Simulation summary

Within PET-MAD, harmonic (on a structure that the potential relaxed and DFT didn't), NaCuTe (P63/mmc) (element: Na) is found to have a minimum optical mode frequency at Γ from a machine-learning force field (MLFF, imaginary modes negative) of 38 1/cm, a highest Γ-point phonon frequency without LO-TO splitting (machine-learning potential) of 189 1/cm, a MLIP-predicted frequency of the softest cell-doubling mode (negative for an unstable mode) of 26 1/cm, a largest imaginary phonon frequency from a machine-learning potential (given as negative, 0 if none) of 0 1/cm, an upper limit of the phonon spectrum predicted by an ML potential of 201 1/cm and an average vibrational frequency calculated with a machine-learned force field of 115 1/cm.

chalcopyrite ZnSnAs2 was studied in a calculation of effective masses (r2SCAN on HSE06's structure, without spin-orbit coupling), where its average hole effective mass equals 0.38 mₑ, its conduction-band density of states effective mass equals 0.03 mₑ, its minimum directional electron effective mass equals 0.03 mₑ, its maximum directional electron effective mass equals 0.03 mₑ, its vertical energy gap from the conduction band edge to the next band up equals 1.24 eV and its hole density-of-states effective mass equals 0.96 mₑ. Measurements on it find a hole mass of 0.35 m_e.

Within hybrid DFT (HSE06), Li2MgGeO4 (Pmn21) is found to have a calculated direct band gap of 5.81 eV. In the lab, it shows a band gap of 5.47 eV (orthorhombic Pmn2_1, powder, 300 K, diffuse reflectance spectroscopy).

Within PET-MAD, anharmonic (SCPH), on a structure that the potential relaxed and DFT didn't, Na4Ag2Se3 (Immm) (temperature: 300) is found to have a minimum static SCPH frequency in the supercell at 300 K with a machine-learning interatomic potential of -32 1/cm, a SCPH static frequency of the lowest cell-doubling phonon at 300 K with an MLIP of -27 1/cm, a static frequency of the lowest-lying zone-centre optic mode, provided it is polar, at 300 K by SCPH with a machine-learning interatomic potential of -32 1/cm and an anharmonicity metric σA (MLFF-based SCPH, T = 300 K) of 0.67.